[DD-RSH-CAM with spin-orbit coupling] Cs2ZnTiO4 (P21): calculated band gap = 7.4 eV
[r2SCAN meta-GGA] CoTaN2 (R-3m): calculated band gap = 0.4 eV
[HSE06 hybrid DFT] Pb2Se5 (C2): calculated band gap = 1.3 eV
[r2SCAN meta-GGA] AgAlO2 (P63/mmc): calculated band gap = 1.9 eV; vs expt.: AgAlO2 (Pna21): optical gap = 2.95 eV (at an unstated temperature, on a powder)
[HSE06 hybrid DFT] Ca5Al2P6 (Pbam): calculated band gap = 1.2 eV
[HSE06 hybrid DFT] LaPa7O19 (P-6c2): calculated band gap = 4.8 eV
[HSE06 hybrid DFT] ZrTiRu2Rh2Al2 (R-3m): calculated band gap = 0.0 eV
[HSE06 hybrid DFT] TlHoSe2 (R-3m) (remark: 4f levels left out): calculated band gap = 1.7 eV